| formula | symmetry | method | remark | computed band-gap energy [eV] | measured |
|---|---|---|---|---|---|
| AlGeO$_3$ | P-31m | r2SCAN+rVV10 | - | 4.17 | - |
| Mg8Hg3ZnSe12 | P1 | HSEsol | - | 2.34 | - |
| Nd$_2$Pd$_{21}$As$_6$ | Fm-3m | r²SCAN | 4f levels left out | 0.00 | - |
| K$_2$CrO$_3$ | Cmc2$_1$ | HSE06 | - | 2.85 | - |
| Pb$_6$GeO$_8$ | F-43m | HSE06 | - | 3.10 | - |
| HgGa$_4$As$_4$S | R3m | HSE06 | - | 1.15 | - |
| orthorhombic silver tantalate | - | HSE06 | - | 3.36 | - |
| Pr3Pt8Pb | R3m | r²SCAN | 4f levels left out | 0.00 | - |
| GeAs$_4$Te$_8$ | F-43m | r2SCAN+rVV10 | - | 0.00 | - |
| CdC2S2O6F6 | R-3 | HSE06+D3 | - | 7.17 | - |
| Zr6Ga2C | P21/c | PBEsol | - | 0.00 | - |
| CdGe$_2$O$_5$ | P-1 | HSE06 | - | 3.56 | - |
| Pb$_2$Bi$_2$Se$_5$ | P-3m1 | HSE06 | without spin-orbit coupling | 0.74 | - |
| chalcopyrite CaGeN$_2$ | - | G0W0 with spin-orbit coupling | - | 4.36 | - |
| calcium indate | Pnma | HSE06 | - | 3.53 | band gap 3.2 eV (powder, approximate, RuO2-loaded photocatalyst) |
| Na$_{15}$Ba$_{12}$MoAs$_{16}$ | P1 | r2SCANh | - | 0.39 | - |
| ordered W$_{0.75}$Mo$_{0.25}$S$_2$ | P-6m2 | HSE06 | - | 1.30 | W0.75Mo0.25S2 (alloy, P63/mmc): band gap 2.27 eV (1 layer, 300 K, scanning tunnelling spectroscopy) |
| BiSiTe$_3$ | P-31m | G0W0 with spin-orbit coupling | - | 0.43 | BiSiTe3 (R-3): band gap 0.25 eV (infrared absorption edge) |
| InBF4 | Pnma | HSE06 | - | 5.26 | - |
| PtSc7W12O48 | P1 | HSE06 | - | 2.66 | - |
| Ho$_2$PoS$_2$ | Immm | HSE06 | 4f levels left out | 2.18 | - |
| Pb$_3$Te$_4$ | R-3m | r2SCAN+rVV10 | - | 0.00 | - |
| Ag$_2$MgGeTe$_4$ | I-4 | G0W0 with spin-orbit coupling | - | 1.03 | - |
| La6Sn3O2 | Cmmm | r²SCAN | - | 0.00 | - |